At the r2SCAN0 level, trigonal Al$_3$In$_3$N$_5$P (#156) shows a calculated energy band gap of 0.59 eV.
According to rev-vdW-DF2, orthorhombic PdTe$_2$ (#61) has a V/N of 24.5 A^3/atom. When PdTe2 (P-3m1) is measured, the volume is 23.90 Å³/atom (113 K, diffraction).
According to DFT-LDA, trigonal Al$_2$PbGeO$_6$ (#164) has a V/N of 11.2 A^3/atom.
At the GGA-PBE level, orthorhombic MoW$_3$S$_8$ (#44) (biaxially strained by -3% in the (010) plane) shows a calculated energy band gap of 0.94 eV. In the lab, Mo0.25W0.75S2 (alloy, P63/mmc) shows an optical gap of 1.9 eV (1 layer, reflectance contrast at room temperature).